Calculations on MgSnSi₂O₇ [C2] with hybrid DFT (HSE06) yield a computed energy band gap of 5.51 eV.
With evGW0@r²SCAN, we obtain for Cs₂GeCl₃Br [I4mm] a computed energy band gap of 3.02 eV.
With GFN1-xTB (tight binding), we obtain for TiPtS₂Se₂ [P3̄m1] (remark: doubtful: it relaxed to a cell whose proportions differ from the given one's by over 8%) a computed energy band gap of 0.00 eV.
Calculations on Y2Si2O7 [P21/m] with hybrid DFT (HSE06) yield a computed energy band gap of 7.07 eV.
Calculations on Cu₂HgSnS₄ [I4̄2m] with TASK yield a computed energy band gap of 0.34 eV. Experimentally, it has a band gap of 0.9 eV (powder, diffuse reflectance).
Calculations on LiNbO3-type magnesium titanate [R3c] (under biaxial strain of +2% in the (0001) plane) with AM05 yield a computed energy band gap of 3.47 eV. Measurements on unstrained MgTiO3 (geikielite, R-3) find a band gap of 3.7 eV.
With DFT (r2SCAN), we obtain for Yb3InC [Pm-3m] (-1.5% uniaxial strain along [111]) (remark: 4f levels left out) a computed energy band gap of 0.00 eV.
With DFT (r2SCAN), we obtain for post-perovskite magnesium metagermanate [Cmcm] (under biaxial strain of +0.5% in the (001) plane) a computed energy band gap of 3.52 eV. In experiments on unstrained MgGeO3 (Pbca), the optical gap is 5.68 eV (polycrystal, 295 K, diffuse reflectance).